Relaxed structures from a DFT study of interstitial Cu in HfSiO4 (I41/amd)

They can include metastable forms and reference structures, such as a clean host or a free molecule. Learned potentials proposed many of the starting structures, and made any amorphous part.

A periodic cell (CuHf16O64Si16, atomic moments summing to 0.8 μB), relaxed in r2SCAN with forces of up to 0.14 eV/Å left:
97
Lattice="6.5812 -6.5812 5.9708 6.5812 6.5812 5.9708 -6.5812 -6.5812 5.9708" pbc="T T T"
Cu 1.621 0.02 1.585
O 1.206 -1.923 2.745
O -1.222 -1.648 2.67
Si -0.021 -1.694 3.766
Hf 3.324 1.681 3.762
O 3.261 -0.412 4.135
O 3.337 -2.861 4.177
O 0.016 -0.424 4.79
O -0.069 -2.866 4.886
Hf 0.013 -4.93 5.237
Si 3.286 -1.621 5.228
O -2.051 -4.858 5.605
O 2.069 -4.928 5.648
O 4.49 -4.908 5.623
O 4.498 1.642 5.648
O 2.072 1.656 5.639
O -4.492 -4.894 5.678
O 2.067 -1.636 6.305
O 4.505 -1.597 6.307
Si 3.288 -4.922 6.72
Si -3.219 -4.826 6.709
Hf -0.005 -1.637 6.738
Hf 6.583 -1.603 6.717
Si 3.281 1.654 6.729
Hf 6.551 4.859 6.726
O -0.004 -6.131 7.142
O 6.353 -6.033 7.145
O 6.564 -3.64 7.132
O 6.595 0.426 7.143
O 6.559 2.82 7.116
O -0.001 -3.702 7.166
O 3.293 -6.131 7.807
O -3.072 -6.048 7.799
O -3.279 -3.652 7.816
O 3.292 -3.702 7.785
O 3.279 0.441 7.812
O 3.284 2.873 7.802
Hf -3.253 -8.309 8.222
Hf 3.295 -8.21 8.221
Si 0.001 -4.922 8.229
Si 6.495 -4.81 8.238
Hf 3.296 -1.638 8.211
Si 6.584 1.636 8.224
O -1.184 -8.198 8.624
O 1.237 -8.202 8.636
O -1.212 -1.599 8.645
O 1.225 -1.63 8.641
O 5.368 -1.619 8.632
O 7.802 -1.623 8.643
O -1.202 -4.907 9.325
O 1.219 -4.93 9.3
O 5.335 -4.851 9.347
O 7.775 -4.883 9.268
O 5.362 1.645 9.287
O 7.793 1.644 9.309
Si 0.019 -8.204 9.707
Hf 3.273 -4.93 9.715
Si 0.008 -1.619 9.721
Si 6.581 -1.629 9.715
Hf 3.297 1.654 9.705
Hf 9.868 1.657 9.712
O 3.285 -9.431 10.126
O 3.304 -6.997 10.123
O 3.348 -2.864 10.069
O 9.872 -2.843 10.139
O 9.867 -0.41 10.133
O 3.281 -0.424 10.156
O 0.002 -9.423 10.778
O 0.007 -6.99 10.786
O -0.032 -2.861 10.771
O 6.591 -2.849 10.793
O 0.032 -0.414 10.817
O 6.57 -0.417 10.798
Hf -0.031 -11.482 11.186
Si 3.293 -8.211 11.205
Hf 0.005 -4.924 11.207
Hf 6.571 -4.927 11.217
Si 3.312 -1.689 11.186
Si 9.857 -1.624 11.212
O 2.077 -4.937 11.613
O 4.509 -4.938 11.634
O 2.092 -1.889 12.22
O 2.071 -8.207 12.276
O 4.505 -8.202 12.29
O 4.52 -1.654 12.276
O 8.639 -1.624 12.284
O 11.06 -1.62 12.295
Si 3.287 -4.95 12.698
Hf 6.58 -1.63 12.701
O 6.592 -6.14 13.106
O 6.589 -3.709 13.116
O 3.275 -6.16 13.777
O 3.309 -3.766 13.803
Hf 3.29 -8.189 14.2
Si 6.589 -4.928 14.19
O 5.373 -4.941 15.271
O 7.8 -4.926 15.277

A periodic cell (CuHf16O64Si16, charge +1), relaxed in r2SCAN with forces of up to 0.17 eV/Å left:
97
Lattice="6.5812 -6.5812 5.9708 6.5812 6.5812 5.9708 -6.5812 -6.5812 5.9708" pbc="T T T"
Cu 1.632 0.077 1.613
O -1.209 -1.664 2.65
O 1.235 -1.69 2.672
Si -0.008 -1.646 3.747
Hf 3.318 1.678 3.771
O 3.285 -0.426 4.127
O 3.329 -2.862 4.167
O 0.004 -2.853 4.827
O -0.003 -0.406 4.797
Hf 0.016 -4.924 5.23
Si 3.292 -1.625 5.235
O -2.047 -4.866 5.612
O 2.077 -4.929 5.648
O 4.504 -4.925 5.641
O 2.075 1.65 5.638
O 4.504 1.648 5.649
O -4.493 -4.903 5.66
O 2.071 -1.633 6.307
O 4.51 -1.612 6.311
Si -3.229 -4.854 6.702
Si 3.291 -4.925 6.731
Hf 0.001 -1.636 6.729
Hf 6.582 -1.619 6.725
Si 3.283 1.652 6.729
Hf 6.496 4.852 6.69
O -0.011 -6.142 7.14
O -0.001 -3.704 7.146
O 6.552 -3.681 7.121
O 6.594 0.432 7.137
O 6.565 2.846 7.127
O 6.396 -6.107 7.169
O -3.097 -6.121 7.777
O 3.3 -6.142 7.809
O -3.272 -3.694 7.825
O 3.29 -3.704 7.803
O 3.281 0.438 7.811
O 3.286 2.874 7.801
Hf 3.286 -8.214 8.226
Si -0.003 -4.924 8.218
Si 6.503 -4.833 8.245
Hf 3.291 -1.635 8.221
Si 6.584 1.638 8.221
Hf -3.192 -8.32 8.252
O -1.18 -8.232 8.638
O 1.237 -8.208 8.632
O -1.22 -1.614 8.638
O 1.219 -1.629 8.639
O 5.361 -1.635 8.636
O 7.796 -1.638 8.634
O -1.214 -4.921 9.31
O 1.211 -4.929 9.3
O 5.329 -4.86 9.339
O 7.773 -4.88 9.289
O 5.367 1.646 9.288
O 7.805 1.666 9.294
Si 0.035 -8.216 9.717
Hf 3.268 -4.923 9.72
Si -0.001 -1.624 9.713
Si 6.578 -1.633 9.714
Hf 9.87 1.635 9.725
Hf 3.299 1.659 9.698
O 3.29 -9.43 10.119
O 3.298 -6.996 10.128
O 3.279 -2.853 10.124
O 9.863 -2.854 10.132
O 3.296 -0.409 10.15
O 9.863 -0.42 10.13
O 0.013 -9.434 10.785
O 0.01 -6.999 10.788
O -0.03 -2.86 10.782
O 6.585 -2.847 10.799
O 0.007 -0.425 10.822
O 6.577 -0.414 10.792
Hf -0.023 -11.486 11.179
Si 3.295 -8.216 11.205
Hf 0 -4.943 11.197
Hf 6.571 -4.919 11.224
Si 3.293 -1.644 11.206
Si 9.843 -1.636 11.202
O 2.066 -4.92 11.626
O 4.503 -4.939 11.632
O 2.076 -8.221 12.284
O 4.511 -8.218 12.285
O 2.061 -1.675 12.289
O 4.506 -1.674 12.294
O 11.06 -1.65 12.279
O 8.641 -1.629 12.287
Si 3.286 -4.951 12.699
Hf 6.59 -1.631 12.691
O 6.589 -6.143 13.108
O 6.586 -3.707 13.118
O 3.276 -6.157 13.783
O 3.308 -3.743 13.793
Hf 3.29 -8.209 14.193
Si 6.588 -4.93 14.19
O 5.367 -4.936 15.271
O 7.797 -4.93 15.28

A periodic cell (CuHf42O168Si42, charge +1), relaxed in r2SCAN:
253
Lattice="-13.1625 0 5.9708 -6.5812 -13.1625 0 3.2906 3.2906 14.927" pbc="T T T"
O -4.512 -8.223 0.336
Si -3.293 -4.927 0.742
O -6.65 -10.242 1.124
O -6.686 -12.681 1.183
O -9.879 -12.728 1.823
O -3.292 -6.143 1.823
O -3.292 -3.711 1.823
Si -6.706 -11.396 2.232
Si -6.583 -4.916 2.241
Hf -3.313 -1.638 2.236
O -1.22 -1.658 2.631
O -7.804 -8.215 2.654
O -5.37 -8.22 2.652
O -5.372 -1.634 2.653
O -11.967 -11.515 3.318
O -7.855 -11.456 3.346
O -5.422 -11.39 3.292
O -7.799 -4.922 3.319
O -5.365 -4.925 3.318
Hf -9.915 -11.509 3.739
Si -6.587 -8.214 3.732
Hf -9.873 -4.938 3.728
Hf -3.293 -4.925 3.731
Si -6.589 -1.641 3.732
O -9.888 -9.442 4.144
O -9.88 -7.009 4.145
O -3.297 -6.996 4.142
O -9.888 -2.863 4.147
O -3.282 -2.852 4.141
O -3.286 -0.422 4.141
O -13.166 -9.445 4.811
O -6.59 -9.432 4.816
O -13.169 -7.016 4.811
O -6.583 -7.001 4.813
O -6.574 -2.858 4.811
O -6.59 -0.427 4.816
O 0.008 -0.422 4.771
Hf -13.167 -11.513 5.22
Hf -6.608 -11.498 5.247
Si -9.88 -8.227 5.225
Hf -13.168 -4.956 5.214
Hf -6.58 -4.932 5.224
Si -9.879 -1.652 5.231
Si -3.281 -1.638 5.222
O -15.235 -11.477 5.615
O -11.098 -11.521 5.641
O -8.666 -11.52 5.649
O -8.657 -4.951 5.632
O -11.094 -4.945 5.64
O -4.508 -4.928 5.636
O -2.076 -4.938 5.637
O -17.686 -11.518 5.676
O -15.245 -8.229 6.305
O -11.096 -8.232 6.305
O -8.662 -8.231 6.302
O -4.515 -8.215 6.304
O -11.091 -1.657 6.325
O -8.648 -1.693 6.303
O -4.498 -1.642 6.299
O -2.065 -1.63 6.301
Si -16.427 -11.478 6.703
Si -9.883 -11.522 6.724
Hf -13.167 -8.231 6.719
Hf -6.59 -8.217 6.719
Si -9.871 -4.976 6.707
Si -3.292 -4.933 6.717
Hf -13.215 -1.705 6.68
Hf -6.552 -1.649 6.707
O -13.168 -10.304 7.131
O -6.581 -10.304 7.126
O -13.165 -6.161 7.13
O -6.585 -6.15 7.129
O -13.181 -3.737 7.114
O -6.579 -3.718 7.129
O -6.595 0.425 7.135
O 0.007 0.432 7.117
O -16.443 -10.299 7.817
O -9.88 -10.306 7.8
O -9.877 -6.177 7.797
O -3.296 -6.148 7.798
O -9.853 -3.765 7.796
O -3.285 -3.715 7.795
O -9.739 0.425 7.757
O -3.296 0.424 7.799
Si -13.153 -11.519 8.21
Hf -16.459 -8.202 8.207
Hf -9.879 -8.241 8.211
Hf -3.298 -8.22 8.211
Si -13.166 -4.947 8.21
Si -6.581 -4.935 8.21
Hf -9.755 -1.761 8.204
Hf -3.274 -1.645 8.212
Si 0.001 1.642 8.209
Cu -11.582 0.055 8.3
O -14.387 -8.229 8.624
O -11.953 -8.234 8.624
O -7.803 -8.23 8.621
O -5.371 -8.225 8.621
O -7.752 -1.664 8.619
O -5.339 -1.642 8.621
O -1.204 -1.642 8.619
O -11.947 -1.809 8.662
O -14.363 -11.502 9.304
O -11.941 -11.52 9.291
O -14.381 -4.936 9.288
O -11.946 -4.929 9.285
O -7.799 -4.939 9.289
O -5.366 -4.933 9.289
O -1.217 1.641 9.284
O 1.216 1.644 9.287
Hf -16.386 -11.456 9.741
Si -13.169 -8.231 9.703
Si -6.586 -8.227 9.701
Hf -9.87 -4.965 9.712
Hf -3.292 -4.93 9.7
Si -13.207 -1.687 9.719
Si -6.541 -1.647 9.71
Si 0.011 -1.644 9.702
Hf -3.288 1.642 9.703
O -16.448 -9.421 10.126
O -9.877 -9.449 10.117
O -9.88 -7.019 10.118
O -3.293 -7.006 10.117
O -9.821 -2.87 10.112
O -3.283 -2.858 10.114
O -9.848 -0.426 10.099
O -3.281 -0.427 10.116
O -13.168 -9.445 10.786
O -6.585 -9.443 10.78
O -13.167 -7.014 10.781
O -6.584 -7.011 10.782
O -13.209 -2.875 10.81
O -6.567 -2.861 10.785
O -6.572 -0.424 10.778
O 0.008 -0.426 10.779
Si -16.458 -8.2 11.203
Si -9.88 -8.235 11.198
Si -3.295 -8.224 11.192
Hf -13.168 -4.951 11.203
Hf -6.582 -4.937 11.195
Si -9.859 -1.642 11.187
Si -3.285 -1.643 11.195
Hf -6.561 1.648 11.207
Hf -0.003 1.647 11.192
O -17.667 -11.515 11.582
O -15.24 -11.5 11.609
O -11.089 -4.932 11.602
O -8.658 -4.946 11.608
O -4.51 -4.924 11.603
O -2.076 -4.923 11.602
O -4.504 1.646 11.609
O -2.074 1.649 11.606
O 2.071 1.657 11.609
O -11.089 -1.65 12.249
O -15.242 -8.213 12.279
O -11.096 -8.229 12.276
O -8.663 -8.227 12.274
O -4.51 -8.226 12.276
O -8.651 -1.635 12.274
O -4.504 -1.638 12.273
O -2.071 -1.64 12.276
Si -16.466 -11.513 12.688
Hf -13.167 -8.228 12.692
Hf -6.595 -8.222 12.684
Si -9.875 -4.935 12.687
Si -3.292 -4.919 12.678
Hf -13.156 -1.653 12.696
Hf -6.576 -1.645 12.69
Hf -0.001 -1.645 12.685
Si -3.288 1.652 12.688
O -13.165 -10.301 13.102
O -6.59 -10.296 13.098
O -13.164 -6.153 13.101
O -6.582 -6.149 13.1
O -13.158 -3.722 13.108
O -6.589 -3.716 13.098
O -6.586 0.432 13.099
O -0.009 0.431 13.095
O -16.469 -10.296 13.764
O -9.877 -10.295 13.767
O -9.881 -6.149 13.767
O -3.291 -6.138 13.751
O -9.874 -3.715 13.762
O -3.292 -3.706 13.764
O -9.881 0.429 13.759
O -3.292 0.436 13.767
Hf -9.881 -8.221 14.179
Hf -3.312 -8.2 14.156
Si -13.163 -4.939 14.185
Si -6.588 -4.931 14.179
Hf -9.866 -1.646 14.176
Hf -3.29 -1.629 14.178
Si -6.588 1.645 14.183
Si -0.022 1.648 14.171
O -14.387 -8.231 14.594
O -11.954 -8.228 14.596
O -7.809 -8.224 14.588
O -5.377 -8.221 14.587
O -11.94 -1.641 14.586
O -7.797 -1.642 14.592
O -5.365 -1.639 14.592
O -1.218 -1.637 14.592
O 1.198 1.641 15.249
O -14.381 -4.939 15.261
O -11.948 -4.94 15.264
O -7.803 -4.932 15.259
O -5.371 -4.92 15.257
O -7.806 1.646 15.261
O -5.374 1.647 15.264
O -1.228 1.652 15.26
Si -13.171 -8.229 15.674
Si -6.597 -8.221 15.668
Hf -9.876 -4.933 15.672
Hf -3.301 -4.889 15.659
Si -6.581 -1.641 15.673
Hf -9.875 1.648 15.672
Hf -3.302 1.655 15.671
O -16.455 -9.442 16.086
O -9.881 -9.44 16.083
O -9.879 -7.006 16.084
O -9.872 -2.857 16.081
O -3.293 -2.84 16.087
O -9.872 -0.423 16.084
O -3.293 -0.412 16.087
O -6.595 -7.005 16.748
O -13.175 -9.443 16.76
O -13.174 -7.013 16.756
O -13.157 -2.861 16.751
O -6.583 -2.856 16.755
O -6.586 -0.425 16.754
Si -9.888 -8.222 17.159
Hf -13.166 -4.934 17.164
Hf -6.589 -4.931 17.164
Si -9.872 -1.642 17.162
Hf -6.586 1.645 17.17
O -11.094 -4.938 17.579
O -8.661 -4.934 17.577
O -8.658 1.655 17.585
O -4.516 1.65 17.584
O -11.101 -8.228 18.239
O -11.088 -1.645 18.244
O -8.659 -1.643 18.247
O -15.247 -8.228 18.255
Hf -13.168 -8.223 18.65
Si -9.877 -4.94 18.656
Si -9.877 1.657 18.658
O -13.18 -6.153 19.074
O -13.166 -3.718 19.07
O -6.583 2.867 19.094
O -9.886 0.433 19.738
O -9.875 2.86 19.759
Si -13.17 -4.933 20.149
O -11.948 -1.642 20.56

A periodic cell (CuHf42O168Si42, charge +3), relaxed in r2SCAN:
253
Lattice="-13.1625 0 5.9708 -6.5812 -13.1625 0 3.2906 3.2906 14.927" pbc="T T T"
O -4.507 -8.238 0.337
Si -3.291 -4.92 0.739
O -6.694 -10.271 1.109
O -6.708 -12.743 1.218
O -9.852 -12.732 1.83
O -3.289 -6.135 1.821
O -3.293 -3.706 1.823
Si -6.724 -11.388 2.238
Si -6.585 -4.92 2.247
Hf -3.337 -1.647 2.253
O -5.364 -8.246 2.639
O -1.213 -1.681 2.631
O -7.796 -8.232 2.655
O -5.383 -1.637 2.66
O -11.947 -11.525 3.31
O -7.801 -4.927 3.328
O -5.367 -4.933 3.323
O -7.803 -11.455 3.388
Hf -9.911 -11.508 3.741
Si -6.575 -8.24 3.73
Hf -9.874 -4.943 3.737
Hf -3.294 -4.924 3.735
Si -6.602 -1.65 3.735
O -9.879 -9.45 4.142
O -9.874 -7.014 4.144
O -3.299 -7.003 4.137
O -3.291 -2.851 4.14
O -3.276 -0.422 4.143
O -9.928 -2.84 4.187
O -13.154 -9.459 4.804
O -6.532 -9.495 4.776
O -13.165 -7.033 4.803
O -6.579 -7.034 4.817
O -6.587 -2.862 4.818
O -6.601 -0.432 4.815
O -0.007 -0.395 4.781
Hf -13.126 -11.52 5.205
Si -9.871 -8.233 5.222
Hf -13.167 -4.992 5.196
Hf -6.578 -4.945 5.224
Si -9.863 -1.604 5.23
Si -3.274 -1.64 5.225
Hf -6.638 -11.526 5.324
O -11.089 -11.527 5.638
O -15.205 -11.446 5.568
O -11.099 -4.956 5.639
O -8.659 -4.947 5.638
O -4.507 -4.933 5.634
O -2.075 -4.929 5.629
O -8.671 -11.524 5.665
O -17.705 -11.549 5.817
O -8.646 -8.251 6.293
O -15.238 -8.229 6.295
O -11.086 -8.237 6.304
O -4.516 -8.216 6.305
O -8.67 -1.682 6.332
O -4.494 -1.64 6.297
O -2.054 -1.643 6.296
O -11.114 -1.483 6.334
Si -9.889 -11.529 6.738
Si -16.326 -11.368 6.68
Hf -13.157 -8.245 6.715
Hf -6.581 -8.214 6.728
Si -9.877 -4.983 6.706
Si -3.289 -4.934 6.714
Hf -13.307 -1.801 6.673
Hf -6.537 -1.66 6.706
O -13.166 -10.318 7.128
O -6.588 -10.311 7.139
O -13.166 -6.178 7.121
O -6.587 -6.154 7.127
O -13.149 -3.759 7.131
O -6.581 -3.721 7.13
O -6.595 0.417 7.125
O 0.001 0.431 7.141
Cu -11.507 0.229 7.48
O -9.73 0.436 7.716
O -16.341 -10.267 7.831
O -9.884 -10.312 7.805
O -9.869 -6.177 7.8
O -3.292 -6.149 7.794
O -9.894 -3.753 7.786
O -3.286 -3.718 7.793
O -3.299 0.415 7.804
Si -13.14 -11.532 8.207
Hf -9.874 -8.25 8.208
Hf -16.444 -8.168 8.21
Hf -3.296 -8.217 8.204
Si -13.16 -4.984 8.217
Si -6.582 -4.939 8.211
Hf -3.268 -1.654 8.218
Si -0.003 1.643 8.236
Hf -9.737 -1.802 8.27
O -14.381 -8.228 8.621
O -11.948 -8.242 8.62
O -7.799 -8.233 8.618
O -5.368 -8.226 8.624
O -7.751 -1.666 8.636
O -11.929 -1.59 8.609
O -5.339 -1.646 8.616
O -1.201 -1.647 8.618
O -18.446 -11.63 8.976
O -14.371 -11.545 9.285
O -11.943 -11.527 9.296
O -11.938 -4.956 9.284
O -14.379 -4.945 9.285
O -7.806 -4.931 9.283
O -5.368 -4.942 9.29
O -1.222 1.64 9.3
O 1.215 1.648 9.303
Si -13.163 -8.236 9.7
Si -6.585 -8.228 9.701
Hf -9.868 -4.993 9.725
Hf -3.29 -4.929 9.695
Si -13.17 -1.634 9.7
Si -6.527 -1.65 9.719
Si 0.014 -1.644 9.7
Hf -3.289 1.633 9.712
Hf -16.359 -11.463 9.764
O -9.874 -9.458 10.116
O -16.467 -9.434 10.129
O -9.875 -7.031 10.116
O -3.273 -7.006 10.115
O -9.843 -2.871 10.118
O -3.283 -2.861 10.115
O -9.852 -0.433 10.07
O -3.282 -0.433 10.119
O -13.175 -9.457 10.775
O -6.585 -9.442 10.785
O -13.162 -7.018 10.778
O -6.591 -7.013 10.783
O -13.138 -2.853 10.764
O -6.559 -2.866 10.788
O -6.562 -0.426 10.783
O 0.011 -0.429 10.781
Si -16.463 -8.205 11.202
Si -9.883 -8.246 11.195
Si -3.277 -8.223 11.183
Hf -13.163 -4.947 11.192
Hf -6.576 -4.937 11.196
Si -9.861 -1.63 11.191
Si -3.285 -1.648 11.199
Hf -6.551 1.641 11.217
Hf -0.007 1.642 11.201
O -17.68 -11.52 11.548
O -15.251 -11.506 11.607
O -8.654 -4.952 11.605
O -11.084 -4.94 11.599
O -4.504 -4.926 11.602
O -2.067 -4.922 11.599
O -4.505 1.641 11.611
O -2.076 1.645 11.613
O 2.07 1.655 11.618
O -15.244 -8.22 12.271
O -11.097 -8.236 12.271
O -8.666 -8.233 12.274
O -4.502 -8.215 12.265
O -11.089 -1.63 12.25
O -8.648 -1.628 12.267
O -4.502 -1.644 12.28
O -2.07 -1.645 12.278
Si -16.485 -11.514 12.683
Hf -13.168 -8.227 12.678
Hf -6.614 -8.226 12.668
Si -9.87 -4.936 12.686
Si -3.284 -4.908 12.672
Hf -13.151 -1.663 12.695
Hf -6.572 -1.65 12.696
Hf -0.004 -1.648 12.683
Si -3.29 1.648 12.693
O -13.169 -10.303 13.099
O -6.599 -10.296 13.102
O -13.164 -6.152 13.091
O -6.569 -6.161 13.106
O -13.156 -3.722 13.087
O -6.587 -3.723 13.098
O -6.589 0.431 13.099
O -0.022 0.428 13.098
O -3.283 -6.136 13.744
O -16.488 -10.297 13.755
O -9.883 -10.298 13.767
O -9.876 -6.151 13.764
O -9.87 -3.713 13.757
O -3.285 -3.708 13.77
O -9.9 0.431 13.754
O -3.296 0.433 13.772
Hf -3.36 -8.169 14.095
Hf -9.88 -8.224 14.173
Si -13.16 -4.938 14.173
Si -6.583 -4.936 14.179
Hf -9.864 -1.646 14.177
Hf -3.29 -1.629 14.179
Si -6.596 1.645 14.181
Si -0.056 1.645 14.167
O -5.364 -8.251 14.595
O -14.385 -8.23 14.579
O -11.948 -8.227 14.584
O -7.799 -8.228 14.586
O -11.938 -1.646 14.583
O -7.795 -1.637 14.596
O -5.364 -1.637 14.599
O -1.215 -1.641 14.591
O 1.169 1.63 15.25
O -14.376 -4.933 15.254
O -11.946 -4.934 15.255
O -7.796 -4.938 15.26
O -5.364 -4.923 15.258
O -7.812 1.644 15.262
O -5.384 1.646 15.267
O -1.244 1.654 15.268
Si -13.168 -8.227 15.649
Si -6.596 -8.229 15.67
Hf -9.871 -4.934 15.664
Hf -3.301 -4.876 15.662
Si -6.581 -1.639 15.679
Hf -9.88 1.645 15.673
Hf -3.316 1.648 15.67
O -16.441 -9.444 16.086
O -9.87 -9.447 16.076
O -9.862 -7.009 16.073
O -9.871 -2.86 16.08
O -3.292 -2.846 16.093
O -9.87 -0.423 16.086
O -3.295 -0.417 16.092
O -13.171 -9.438 16.743
O -13.165 -7.015 16.741
O -6.569 -7.016 16.752
O -13.154 -2.86 16.75
O -6.581 -2.855 16.76
O -6.588 -0.425 16.771
Si -9.864 -8.227 17.142
Hf -13.164 -4.921 17.149
Hf -6.587 -4.927 17.161
Si -9.872 -1.646 17.159
Hf -6.596 1.641 17.158
O -11.096 -4.956 17.576
O -8.656 -4.944 17.571
O -4.533 1.642 17.591
O -8.655 1.665 17.598
O -11.08 -8.23 18.215
O -11.086 -1.654 18.245
O -8.659 -1.649 18.248
O -15.238 -8.226 18.273
Hf -13.126 -8.216 18.576
Si -9.873 -4.956 18.646
Si -9.878 1.662 18.664
O -13.195 -6.178 19.087
O -13.163 -3.727 19.063
O -6.562 2.906 19.095
O -9.884 0.425 19.743
O -9.893 2.862 19.774
Si -13.168 -4.935 20.145
O -11.939 -1.633 20.565
